First-principles data

Compound  Symmetry  Case  measured  Functional  Remark  Volume per atom [A^3/atom]
IrAsO4  C2/c  -  -  GGA-PBEsol  -  11.7
C16H6F4N2O2  P21/c  at 6 GPa  C16H6F4N2O2 (P21/c) at ambient pressure: volume 10.29 Å³/atom (100 K, diffraction)  HSE06+D3(BJ)  doubtful: the cell isn't fully relaxed  8.4
In3S4  Fd-3m  -  volume 22.02 Å³/atom (diffraction)  SevenNet-0 (machine-learned potential)  -  25.3
La2TiZnAs2O2  P-4m2  -  -  HSE  -  19.2
HfZrTi2Si8  Pm  -1.6% biaxial strain in the (100) plane  -  GGA-PBEsol  -  14.8
SiTe2  Pa-3  -1.6% uniaxial strain along [111]  -  HSE  -  25.2
Nb5V2  R-3m  -  -  GGA-PBEsol  -  16.2
Hf5ZrSe8  P1  +0.5% uniaxial strain along [001]  -  GGA-PBEsol  -  21.3
CsH3Cu2S2O10  C2/m  -  -  SevenNet-0 (machine-learned potential)  -  13.6
PdSi2  I4/mmm  -  -  GGA-PBEsol  -  14.7
TiNiGeSi  Pmn21  -  -  optPBE-vdW  -  14.3
TiPt2Al5  I4/mmm  -2.4% uniaxial strain along [100]  -  EAM (force field)  -  15.8
Sr2Hg2As3  C2/m  -  -  r²SCAN  -  26.8
In2SnS  I-42d  +1.5% biaxial strain in the (001) plane  -  GAM  -  35.1
MgHgBe2Te4  R3m  -  -  HSE  -  28.1
CdZn5SSe5  P3m1  -  -  GGA-PBEsol  -  22.7
SnSi4C5  R3m  -  -  GGA-PBEsol  -  11.4
B1 SiC  -  -  SiC (51-layer polytype, R3m): volume 10.34 Å³/atom (diffraction)  PET-OMAD-S (machine-learned potential)  -  8.2
TiSn2S6  R-3  -  -  r2SCAN+D3(BJ)  -  22.0
TiB  I41/amd  -  TiB (Pnma): volume 10.67 Å³/atom (diffraction)  optPBE-vdW  -  10.7
W2RuCo5  Amm2  -3% uniaxial strain along [010]  -  PET-OMat-S (machine-learned potential)  -  11.9
NiAgCo3  Cm  -  -  GGA-PBEsol  -  11.7
Ti3GaC  Pm-3m  -  -  PET-OMat-S (machine-learned potential)  -  14.4
Cu2Al3  P-3m1  -  -  EAM (force field)  -  16.0
RuAu2O5  I4mm  -  -  vdW-DF2  -  16.6
LaTaO4  I41/amd  -  LaTaO4 (Cmc21): volume 13.72 Å³/atom (diffraction)  vdW-DF-cx  -  16.5
PdCd  Pm-3m  -  PdCd (P4/mmm): volume 16.64 Å³/atom (diffraction)  r²SCAN  -  17.0
Zr2NiS4  Cm  -3% uniaxial strain along [010]  -  GFN1-xTB (tight binding)  doubtful: it relaxed to a cell whose proportions differ from the given one's by over 8%  20.3
CoMn  Pnma  -  -  MACE-MPA-0 (machine-learned potential)  -  10.6
In5Te6  C2/m  -1.5% biaxial strain in the (010) plane  -  HSE  -  30.3
SrPbGe2O6  Fm-3m  +0.75% uniaxial strain along [111]  -  DFT-LDA  -  11.1
Pb2HfTiO6  P4/mmm  P4/mmm order with 33% unlike pairs  -  GGA-PBEsol  -  13.1